R8 Si(11-20) [R-3], H-capped slab of thickness 7.0 Å | r2SCAN | ionization potential (IP) 5.0 eV
TaNbAsP(100) [Imm2], slab thickness = 5.1 Å | r2SCAN | specific surface energy 2.6 J m-2
hexagonal GaN, Cd-for-Ga substitution, 1 of 18 replaced | PBE (remark: doubtful: it includes the strain energy of another functional's geometry) | energy of substitution 3.7 eV
Hf2SnGeO8 [Pm] | MACE-MPA-0+D3(BJ) (machine-learned potential) | bulk modulus K 140 GPa
In2Ga2SSe3 [P3m1], neutral Se vacancy defect (site 3 of 3), relative to the pure elements, supercell of 32 atoms | rev-vdW-DF2 (remark: doubtful: it includes the strain energy of another functional's geometry) | defect formation energy 2.8 eV
NbW(100) [Cmmm], slab thickness = 9.6 Å | PBEsol | specific surface energy 3.7 J m-2
GaAlS3(010) [Cm], slab thickness = 5.4 Å | PBEsol | specific surface energy 0.3 J m-2
In3Al2P3As2 [Cm] | PET-OMat-S (machine-learned potential) | enthalpy of formation -0.4 eV per atom
MgCdZnS3 [P3m1], neutral antisite Mg on the Zn sublattice, relative to the pure elements, supercell of 24 atoms | PBEsol | defect formation energy -1.3 eV
Pb6SeTe5 [P2/m] | HSE06@PBE | theoretical widest DOS gap near the Fermi level EF 0.753 eV | theoretical occupied-unoccupied gap 0.753 eV
Ga3AlSb4(010) [Cm], slab thickness = 6.5 Å | PBEsol | specific surface energy 0.6 J m-2
Li2CuW2O8 [P-1] | PBE | maximum spin magnetic moment on a single atom 0.598 μ_B; vs lab value: ordered moment 0.65 μB (for Cu, at 1.5 K, by neutron diffraction, on a polycrystal)
Pb2SeTe(110) [P4mm], slab thickness = 9.5 Å | PBEsol | ionization potential (IP) 4.5 eV
TiCoSi(100) [Pnma], slab thickness = 12.2 Å | LDA | E_vac − EF 5.0 eV
trigonal Te [P3221] | PBE | volume per atom 35 Å³ per atom; vs lab value: volume 33.99 Å³/atom (diffraction)
MgCd3Zn2O6 [P3m1], Al-for-Zn substitution (site 1 of 2), 1 of 6 replaced | r2SCAN | unit-cell parameter a 3.379 Å | c lattice constant 16.92 Å | mean dopant–neighbour distance over the 4 closest atoms 1.811 Å | volume change per atom -0.873 %
Ga4Se3S [P3m1], neutral Se vacancy defect (site 3 of 3), relative to the pure elements, supercell of 32 atoms | SevenNet-0+D3(BJ) (machine-learned potential) | defect formation energy 2.3 eV
Al3As2Sb(100) [I-4m2], slab thickness = 8.3 Å | PBE | ionization potential (IP) 5.0 eV
Ag3O4 [P21/c], neutral O vacancy defect (site 1 of 2), 28-atom simulation cell | PBE | DOS near EF (about ±0.4 eV) 0.385 states/eV per atom
Ag, (001)-oriented slab, ~8 Å thick | PBEsol | unit-cell parameter a 2.865 Å | mean distance to the closest neighbouring atom 2.842 Å | vertical distance between the top and bottom atoms 6.027 Å
OsRuAl4 [C2/m] | PBEsol | volume per atom 14 Å³ per atom
hcp Ru(10-10), slab thickness = 9.4 Å | LDA | DOS near EF (about ±0.2 eV) 1.298 states/eV per atom
L11 PtPd(11-20), slab thickness = 5.6 Å | PBE | theoretical bandgap 0.0 eV
In3Al2P4As [R3m] | LDA | volume per atom 23 Å³ per atom
TiAl3-type VPd3(100), slab thickness = 3.8 Å | WC | total magnetic moment per atom 0.5 μB/atom
Li2PbIn [P4/mmm], neutral Pb vacancy defect, relative to the pure elements, supercell of 32 atoms | revPBE (remark: doubtful: it includes the strain energy of another functional's geometry) | defect formation energy 0.6 eV
CdHgTe2(11-20) [P3m1], slab thickness = 9.2 Å | PBE | EA 3.9 eV
HgSe [P3221], P substituting for Se, 1 in 12 | PBE (remark: doubtful) | c lattice constant 9.875 Å
B2NP(11-20) [P3m1], slab thickness = 8.6 Å | PBEsol | mean distance to the closest neighbouring atom 1.626 Å | slab thickness between the outermost nuclei 8.030 Å | shortest interatomic distance d_min 1.446 Å
Bi2Sb2Se3Te3 [C2/m] | MACE-MPA-0 (machine-learned potential) (remark: without LO-TO splitting) | ω_max(Γ) 177 cm-1
zinc-blende ZnS [F-43m], As-for-S substitution, 1 of 16 replaced | PBEsol (remark: doubtful) | energy of substitution 2.6 eV
Y2O3(0001) [R-3c], slab thickness = 7.5 Å | PBEsol | theoretical Eg (direct) 3.141 eV; vs lab value: bulk Y2O3 (cubic, Ia-3): band gap 5.6 eV